Computed values

According to r2SCAN, Sr3CaCl4Br4 (space group Cm) has a volume of 31.7 Å³ per atom.

According to HSE06, Al₂CaO₄ (space group P2₁/m) ((001)-plane biaxial strain: +0.8%) has a lowest optical phonon at the zone centre (negative if imaginary) of 147.3 cm⁻¹.

At the PBEsol level, GeSc₂Si₃ (space group R3̄m) shows a density of states within about 0.2 eV of the Fermi level of 0.799 states/eV per atom, a Drude plasma energy (mean over directions) of 5.440 eV, a Drude plasma energy (in the basal plane) of 5.553 eV, a Drude plasma energy (along c) of 5.205 eV, a resistivity times mean free path, ρλ (mean over directions) of 8.513 10⁻¹⁶ Ω m² and a resistivity times mean free path, ρλ (in the basal plane) of 7.938 10⁻¹⁶ Ω m².

According to PET-OMat-S (machine-learned potential), As₂Ga₃InSb₂ (space group R3m) ((112̄0)-plane biaxial strain: +1.5%) has a lowest optical phonon at the zone centre (negative if imaginary) of 29.00 cm⁻¹.

At the LDA level, AgMgZn₂ (space group I4̄m2) shows a volume of 15.1 Å³ per atom.

According to PET-OMat-S (machine-learned potential), BaCaAu2 (space group P4/mmm) has a shear modulus (Hill average) of 14.98 GPa, a Young's modulus (Hill average) of 39.84 GPa, an elastic constant C11 of 57.75 GPa, an elastic constant C12 of 27.71 GPa, an elastic constant C13 of 27.29 GPa and an elastic constant C33 of 71.97 GPa.

According to HISS, Al₄AsP₂Sb (space group Pmm2) has a bulk modulus of 81 GPa.

According to optPBE-vdW, Al₅As₆In (space group C222) has a formation energy of -0.50 eV per atom.

At the HISS level, CaO₄SnSr (space group Pmc2₁) shows an electron effective mass of 0.39 electron masses.

According to PBEsol, MoTa (space group Fd3̄m) has a calculated band gap of 0.00 eV.

According to PET-OMat-S (machine-learned potential), CaYS2 (space group R-3m) has a volume of 22.0 Å³ per atom.

Experimentally, TeZn (F-43m) at ambient pressure has a thermal conductivity of 18 W/(m K) (300 K). At the PET-OMat-S (machine-learned potential) level, cubic TeZn (at 2 GPa) shows a mean lattice thermal conductivity at 300 K of 19.11 W/(m K) and a mean lattice thermal conductivity at 300 K with a single isotope of each element of 19.96 W/(m K).